Calculations on InSe [P63/mmc] with revTPSS (remark: doubtful: it includes the strain energy of another functional's geometry) yield an energy relative to the I4/mcm structure of 37.29 meV/atom. With PET-MAD-S 1.6 (machine-learned potential), we obtain for Al₂NP [P3m1] a volume of 15 Å³/atom. Calculations on Li₄SrSe₂Br₂ [P4/mmm] with PET-OMAD-S (machine-learned potential) yield an elastic constant C44 of 3.77 GPa. With DFT-LDA, we obtain for MnPS₃ [C2/m] ((001)-plane biaxial strain: -0.8%) a largest spin moment on one atom of 4.132 μB. As measured, unstrained MnPS3 (monoclinic layered, antiferromagnetic, C2/m) has an ordered moment of 4.43 μB (for Mn, neutron powder diffraction). With GGA-PBEsol, we obtain for SiHfSe₄ [Cmmm] (remark: doubtful: it includes the strain energy of another functional's geometry) an energy of formation of -0.6 eV/atom. With SevenNet-0 (machine-learned potential), we obtain for Li₆NBr₃ [Fm-3m] (at p = 4 GPa) a lowest optical phonon at the zone centre (negative if imaginary) of -212.3 cm⁻¹. Calculations on Sr₂HfTiO₆ [P4mm] with r2SCAN meta-GGA (remark: doubtful: it includes the strain energy of another functional's geometry) yield an energy relative to the P4/mmm structure of 0.68 meV/atom. Calculations on zinc-blende CdS [F-43m] with GW (G₀W₀@PBE) yield a computed band gap of 1.9 eV. In the lab, it shows a band gap of 2.4 eV (zincblende, 300 K, direct). Calculations on InAl₂As₃ [P3m1] with PBE0@PBE yield a computed band gap of 2.4 eV. With GGA-PBEsol, we obtain for Cd₂HgS₂Se [Imm2] (remark: doubtful: the gap is so narrow that the bands may be inverted) a mean electron mass of 0.03 m_e. With GGA-PBE, we obtain for PtTe [P6₃/mmc] (remark: doubtful) an energy of formation of -0.2 eV/atom. With PBEsol+D3(BJ), we obtain for CsCl-type AgLi [Pm-3m] a volume of 14 Å³/atom. In experiments on AgLi (Pm-3m), the volume is 15.90 Å³/atom (diffraction).